First-principles data

cubic aluminum arsenide | PBE+D3(BJ) (remark: without LO-TO splitting) | highest-frequency Γ mode without LO–TO splitting 362 cm^-1 [experiment: highest zone-centre phonon 363 cm⁻¹ (zinc blende, Raman)]
SnSiO₄ (Cmmm) | LDA (remark: without LO-TO splitting) | highest-frequency Γ mode without LO–TO splitting 847 cm^-1
AlScIn₂N₄ (Pm), at the lattice parameters of In₂GaAlN₄ | PET-OMat-S (machine-learned potential) (remark: without LO-TO splitting) | highest-frequency Γ mode without LO–TO splitting 666 cm^-1
Zr₂Hf₂C₃N (R3̄m) | PET-OMat-S (machine-learned potential) (remark: without LO-TO splitting) | highest-frequency Γ mode without LO–TO splitting 667 cm^-1
HgCdS₂ (P3m1) | GGA-PBEsol (remark: without LO-TO splitting) | highest-frequency Γ mode without LO–TO splitting 290 cm^-1
V₂Ta₄C₃N₃ (P6̄2m) | SevenNet-l3i5 (machine-learned potential) (remark: without LO-TO splitting) | highest-frequency Γ mode without LO–TO splitting 704 cm^-1
SnAg₂Mn (Fm3̄m) | GGA-PBE (remark: without LO-TO splitting) | highest-frequency Γ mode without LO–TO splitting 133 cm^-1
zirconium germanate (I4̄m2) | SevenNet-0 (machine-learned potential) (remark: without LO-TO splitting) | highest-frequency Γ mode without LO–TO splitting 685 cm^-1 [experiment: ZrGeO4 (I41/a): highest zone-centre phonon 802 cm⁻¹ (powder, Raman spectroscopy)]
FeCoPtNi (Pmmm) | GGA-PBEsol (remark: without LO-TO splitting) | highest-frequency Γ mode without LO–TO splitting 260 cm^-1
titanium monosilicide (Cmmm) | GGA-PBEsol (remark: without LO-TO splitting) | highest-frequency Γ mode without LO–TO splitting 366 cm^-1
V₂Nb₄C₃N₃ (P3m1) | PET-OMat-S (machine-learned potential) (remark: without LO-TO splitting) | highest-frequency Γ mode without LO–TO splitting 654 cm^-1
NbSiC₂ (P3m1) | PET-OMat-S (machine-learned potential) (remark: without LO-TO splitting) | highest-frequency Γ mode without LO–TO splitting 770 cm^-1
Be₂TeS (P4̄m2) | AM05 (remark: doubtful; without LO-TO splitting) | highest-frequency Γ mode without LO–TO splitting 626 cm^-1
As₂GaN₃ (P3m1) | MACE-MPA-0 (machine-learned potential) (remark: without LO-TO splitting) | highest-frequency Γ mode without LO–TO splitting 610 cm^-1
Mg₂GeSiO₆ (Cc) | SevenNet-l3i5 (machine-learned potential) (remark: without LO-TO splitting) | highest-frequency Γ mode without LO–TO splitting 977 cm^-1
BC8 carbon | PET-OMAD-S (machine-learned potential) (remark: without LO-TO splitting) | highest-frequency Γ mode without LO–TO splitting 1323 cm^-1 [experiment: C (diamond, Fd-3m): highest zone-centre phonon 1332 cm⁻¹ (single crystal, T2g, Raman)]
Cs₂Ge₂Cl₅Br (Cmmm) | PET-OMAD-S (machine-learned potential) (remark: without LO-TO splitting) | highest-frequency Γ mode without LO–TO splitting 226 cm^-1
rubidium calcium chloride (Pm3̄m) | LDA (remark: without LO-TO splitting) | highest-frequency Γ mode without LO–TO splitting 317 cm^-1
zircon-type scandium phosphate (I4₁/amd), biaxial ε_∥ = -0.5%, (001) plane | GGA-PBEsol (remark: without LO-TO splitting) | highest-frequency Γ mode without LO–TO splitting 1058 cm^-1
InB5N3As3 (Cm) | GFN1-xTB (tight binding) (remark: without LO-TO splitting) | highest-frequency Γ mode without LO–TO splitting 1265 cm^-1
Sr2TiSnO6 (I4/m), -0.8% uniaxial strain along [100] | GGA-PBEsol (remark: without LO-TO splitting) | highest-frequency Γ mode without LO–TO splitting 788 cm^-1
PbHfBa₂O₆ (P4/mmm) | MACE-MPA-0 (machine-learned potential) (remark: without LO-TO splitting) | highest-frequency Γ mode without LO–TO splitting 681 cm^-1
HgZn (P4/mmm) | GGA-PBE (remark: without LO-TO splitting) | highest-frequency Γ mode without LO–TO splitting 87 cm^-1
tantalum disulfide, two-dimensional structure | GGA-PBEsol (remark: without LO-TO splitting) | highest-frequency Γ mode without LO–TO splitting 393 cm^-1